Computed values

Q: What does GGA-PBEsol give for trigonal AlAsInP [P3m1]?
A: The lowest optical-branch frequency at the BZ center (negative for an imaginary mode) is 57.34 cm⁻¹.

Task: estimate the AM05 result for YLuP4C4 [P4/m].
Answer: density of electronic states g(E) within roughly 0.2 eV on either side of the Fermi level 0.441 states/eV per atom

Q: What does PBE+U give for Li2VSiO5 [P4/nmm]?
A: The unit-cell parameter a is 6.424 Å and the cell length c is 4.517 Å.
As measured, it has a = 6.355, c = 4.449 Å (293 K, diffraction).

Q: What does r²SCAN+D3(BJ) give for trigonal Al3AsP2 [P3m1]?
A: The hole effective mass (harmonic mean over directions) is 0.336 m₀.

Q: What does SCAN give for SrHg2 [P6/mmm]?
A: The volume per atom is 28 Å³ per atom.
In the lab, it shows a volume of 27.13 Å³/atom (diffraction).

Task: estimate the MACE-MPA-0 (machine-learned potential) result for monoclinic Ge2Sb2Te5 (GST) [Cm] (-3% biaxial strain in the (001) plane, other dimensions held).
Answer: strain energy per atom 15.05 meV atom⁻¹ and ⟨σ_∥⟩ (tension positive) -2.667 GPa

Task: estimate the GGA-PBE result for hexagonal HfN3TiZr [P-6m2] (-1% biaxial strain in the (0001) plane).
Answer: lattice strain Δd/d_0 of the (0001) planes 0.409 %

Task: estimate the GGA-PBE result for TiSiO4 [C2] (on the lattice of SnSiO4).
Answer: mean nearest-neighbour (NN) spacing 1.674 Å and mean bond length between the Ti site and its 4 nearest neighbours 1.813 Å

Q: What does LDA give for cubic MnAs (manganese arsenide) [Fm-3m]?
A: The density of electronic states g(E) within roughly 0.2 eV on either side of the Fermi level is 0.750 states/eV per atom, the Fermi velocity averaged over the Fermi surface is 5.533 10⁵ m/s, the spin polarisation near the Fermi level is -22.81 %, the highest spin moment of any atom is 3.011 Bohr magnetons and the energy difference ΔE with respect to the Pnma phase is 394.4 meV atom⁻¹.
When MnAs (NiAs type, P63/mmc) is measured, the ordered moment is 2.7 μB (powder, for Mn, 293 K, magnetic form factor extrapolated to zero scattering vector, neutron diffraction).

Q: What does GGA-PBE give for MnGeO4 [Cmmm] (+4.5% shear strain between [001] and [010])?
A: The magnetic moment per atom is 0.0 μB/atom.

Q: What does PBE+D3(BJ) give for hexagonal MoS2Te2W [P-6m2] (at 4 GPa)?
A: The unit-cell parameter a is 3.260 Å, the cell length c is 12.51 Å, the crystal density is 8.641 g/cc, the mean nearest-neighbour (NN) spacing is 2.548 Å, the shortest Mo nearest-neighbour distance is 2.669 Å and the maximum distance from Mo to its first-shell neighbors is 2.669 Å.

Task: estimate the r²SCAN result for orthorhombic Hf3N4Ti [Cmmm].
Answer: density of electronic states g(E) within roughly 0.2 eV on either side of the Fermi level 0.348 states/eV per atom

Task: estimate the MACE-MPA-0 (machine-learned potential) result for orthorhombic CaCo2O4 [Cmcm] (-2.25% biaxial strain in the (001) plane, other dimensions held).
Answer: strain energy per atom 7.990 meV atom⁻¹ and ⟨σ_∥⟩ (tension positive) -5.290 GPa

Q: What does HSEsol give for a sheet of MnPS3 (remark: not the ground state)?
A: The ionization potential is 6.3 eV.

Q: What does LDA give for SnGeSe4 [P2/m] (+3% biaxial strain in the (100) plane)?
A: The volume per atom is 23 Å³ per atom.

Task: estimate the GGA-PBEsol result for monoclinic HfO8Ti2Zr [Pm] (remark: doubtful).
Answer: average electron effective mass 2.77 m₀